Computed values

compound	symmetry	system	functional	remark	volume [Å^3/atom]	experimental value
orthorhombic Au2Pd2SnBi	Cmcm	-	PET-OMat-S (machine-learned potential)	-	21	-
trigonal Cd2Hg6S5Se3	P3m1	-	GGA-PBEsol	-	27	-
Pd3Pt3Si8	P2/m	-	r2SCAN meta-GGA	-	16	-
2H-tantalum diselenide	P63/mmc	under uniaxial strain of -1% in the [11-20] direction	r²SCAN+D3(BJ)	-	22	unstrained TaSe2 (P63/mmc): volume 21.58 Å³/atom (diffraction)
orthorhombic MgCd2SSe2	Imm2	-	r2SCAN meta-GGA	-	27	-
cubic TaRhNi4	F-43m	under biaxial strain of +2% in the (111) plane	r2SCAN meta-GGA	-	12	-
trigonal ZrPt3Se5Te3	P3m1	-	rev-vdW-DF2	-	23	-
TiNiCu4Al2	Pmmm	+2% biaxial strain in the (010) plane	SevenNet-0 (machine-learned potential)	doubtful: it relaxed to a cell whose proportions differ from the given one's by over 8%	13	-
monoclinic Fe2Pd8Co	C2/m	-	MACE-MPA-0 (machine-learned potential)	-	15	-
MoNi9Bi2	P4/mmm	-	MACE-MPA-0 (machine-learned potential)	-	13	-
rhombohedral Cd3HgTe4	R3m	-	GGA-PBEsol	-	34	-
orthorhombic Pb2P2O5	Immm	-	GGA-PBEsol	-	20	-
monoclinic LaPtAu2	C2/c	under uniaxial strain of +1.6% in the [100] direction	GGA-PBEsol	-	21	-
AgCd2AlSe4	Cm	-	HSE06 hybrid DFT	-	27	-
monoclinic RbKAgAs	P21/m	-	HSE06 hybrid DFT	-	32	-
tetragonal NiPtPd4Au2	I4/mmm	-	r2SCAN meta-GGA	-	15	-